First-principles data

formula; symmetry; case; theory; remark; result; observed
germanium; -; -; PBE; -; cell volume per atom 23.9 Å3/atom; volume 22.64 Å³/atom (298 K, diffraction)
ThRhSi₃; I4mm, no. 107; neutral Si antisite on the Rh site, supercell of 25 atoms; PBEsol; -; DOS within ~0.4 eV of EF 0.480 states/eV per atom; -
BaRh2AsP; I4mm; (100) surface, 4.0 Å film; PBEsol; -; work function Φ 4.45 eV; -
Fe₂CoNi₂; I4mm, no. 107; -; PBEsol; -; calculated bandgap 0.00 eV; -
BiSeCl; Pnma; (001) surface, 15.0 Å film; PBE+D4; -; ionization potential (IP) 5.91 eV; -
wurtzite germanium carbide; -; (101̄0) facet, 16.9 Å slab, dangling bonds saturated with H; r2SCAN; -; electron affinity χ 1.58 eV; -
selenium monosulfide; P4/mmm, no. 123; (001) facet, 16.5 Å thick; vdW-DF2; doubtful: it includes the strain energy of another functional's geometry; surface energy per unit area -0.08 J m-2; -
B19 TiAu martensite; -; (110) facet, 4.9 Å thick; r2SCAN; doubtful: it includes the strain energy of another functional's geometry; surface energy per unit area 1.52 J m-2; -
β-mercury; -; -; PBEsol; -; "lattice parameter a 3.793 Å; lattice parameter c 3.323 Å; crystal density 13.94 g/cm3; nearest-neighbor distance averaged over all atoms 3.155 Å; minimum interatomic distance 3.155 Å"; a = 3.995, c = 2.825 Å (77 K, X-ray diffraction), density 14.77 g/cm³ (body-centred tetragonal, 77 K, phase obtained after pressure)
MgY; P6̄m2, no. 187; neutral C interstitial, magnesium-rich, 24 atoms/cell; PET-OMat-S (machine-learned potential); doubtful: the cells may differ in a second way, such as a distortion that only some of them made, so their differences needn't come from the stated change; defect formation enthalpy ΔHf -0.71 eV; -
Y₂CoGa₈; P4/mmm, no. 123; -; PBE; -; "lattice parameter a 4.245 Å; lattice parameter c 11.15 Å"; a = 4.226, c = 11.04 Å (Ho2CoGa8 type)
HCdOCl; P6₃mc, no. 186; (112̄0) facet, 7.3 Å thick; LDA; -; ionization potential (IP) 7.38 eV; -